Computed values

CuGaI4 (C2/m, no. 12), isolated sheet, 3L by DFT-LDA → work function φ 4.9 eV
elemental silicon-II, neutral monovacancy (v_Si), periodic cell with 32 atoms by GGA-PBEsol → DOS near EF (about ±0.4 eV) 0.354 states/eV per atom
Pt3PdGe2Si2 (Pm, no. 6) by PET-MAD-S 1.6 (machine-learned potential) → E_form -0.6 eV per atom
Ag6AlBi (Pmm2), Si substituting for Al, 1 in 4 by GGA-PBE → lattice constant a 4.718 Å, b-axis lattice constant 6.478 Å, lattice constant c 5.042 Å, mean dopant–neighbour distance over the 12 closest atoms 2.955 Å, volume change per atom -0.096 %
RbNaF2 (P4/mmm, no. 123) by PET-MAD-S 1.6 (machine-learned potential) → elastic constant C44 12.15 GPa, ν (Hill average) 0.280, polycrystalline P-wave velocity 4.294 km s⁻¹, transverse wave speed cT in a polycrystalline solid 2.374 km s⁻¹, Debye temperature derived from elastic moduli 297.2 K
cesium chlorostannate (Cs2SnCl6) (Fm-3m, no. 225), (111) surface plane, d_slab = 11.5 Å by revPBE → ionisation energy 6.7 eV
WC-type MoN (P-6m2), (11-20) surface, 7.1 Å film by DFT-LDA → work function φ 4.5 eV; vs experiment: MoN (phase not stated): work function = 5.33 eV (capacitor top electrode material)
ReSTe (F-43m, no. 216), (001) surface plane, d_slab = 15.0 Å by GGA-PBEsol → work function φ 4.8 eV
InAlAs2 (Ima2, no. 46), neutral aluminum vacancy defect (v_Al) (site 2 of 2), periodic cell with 32 atoms by PBE+D3(BJ) (remark: doubtful) → total magnetic moment per cell 0.399 μ_B, highest spin magnetic moment among all atomic sites 0.054 μ_B
In3P2As (P3m1, no. 156), (11-20) surface plane, d_slab = 8.5 Å by r²SCAN → conduction band minimum below the vacuum level 3.9 eV
Sr2NbTiO6 (P4/mmm), neutral Sr vacancy, 30-atom cell, from the pure elements by r²SCAN (remark: doubtful: it includes the strain energy of another functional's geometry) → formation energy 3.4 eV
palladium diselenide (PdSe2) (Pa-3, no. 205), palladium-site cobalt (Co_Pd), 1 out of 8 by GGA-PBEsol → lattice constant a 6.097 Å, mean dopant–neighbour distance over the 6 closest atoms 2.388 Å, volume change per atom -2.680 %
tausonite (strontium titanium trioxide), titanium-site gallium (Ga_Ti), 1 out of 8 by WC (remark: doubtful: it includes the strain energy of another functional's geometry) → substitution energy E_sub 6.0 eV
MgMn (Pm-3m), Zn substituting for Mn, 1 in 16 by r²SCAN → substitution energy E_sub -0.1 eV
MgZn4O5 (I-4) by GGA-PBE (remark: doubtful: it includes the strain energy of another functional's geometry) → E_form -1.7 eV per atom
SnSi3C2Ge2 (R3m, no. 160), tin-site gallium (Ga_Sn), 1 out of 4 by GGA-PBEsol → substitution energy E_sub -0.8 eV
Sn3GeTe4 (R3m, no. 160) by GGA-PBEsol → E_form -0.2 eV per atom
zinc-blende indium monoarsenide (F-43m, no. 216) by GGA-PBE → volume 29 Å^3/atom; vs experiment: volume = 27.79 Å³/atom (diffraction)
Ga4AlP2As3 (I-4m2, no. 119), (100) surface plane, d_slab = 7.9 Å by HSE → conduction band minimum below the vacuum level 3.9 eV
TlBi2 (P6/mmm, no. 191), thallium-site cadmium (Cd_Tl), 1 out of 12 by GGA-PBE (remark: doubtful) → DOS near EF (about ±0.4 eV) 0.416 states/eV per atom
zirconium(III) nitride (ZrN) (P6_3/mmc, no. 194), (10-10) surface plane, d_slab = 8.2 Å by DFT-LDA → DOS near EF (about ±0.2 eV) 0.386 states/eV per atom
3R-MoSSe, isolated sheet, 2L by HSE06@PBE → calculated minimum vertical band gap 1.761 eV
LaSc3Co4Te4 (P-43m, no. 215) by GGA-PBEsol (remark: doubtful) → hole conductivity effective mass (directional harmonic mean) 0.367 mₑ
CdZnTe2 (R3m), (11-20) surface, 4.5 Å film by PBE+D3(BJ) → surface formation energy 0.4 J/m²